{"formula": "wurtz-stannite GaCd2AgS4", "xc": "r²SCAN+D4", "formation energy per atom [eV atom⁻¹]": -0.72}
{"formula": "Sc5Ge3", "sg": "P63/mcm", "xc": "PBE+D3", "formation energy per atom [eV atom⁻¹]": -0.91}
{"formula": "UB4", "sg": "P4/mbm", "xc": "DFT (r2SCAN)", "formation energy per atom [eV atom⁻¹]": -0.56, "experiment": "formation enthalpy = -245.7 kJ/mol, or -0.5093 eV/atom (298 K)"}
{"formula": "B2 CsBr", "xc": "vdW-DF2", "formation energy per atom [eV atom⁻¹]": -1.93, "experiment": "formation enthalpy = -405.8 kJ/mol (298.15 K, evaluated thermochemical data)"}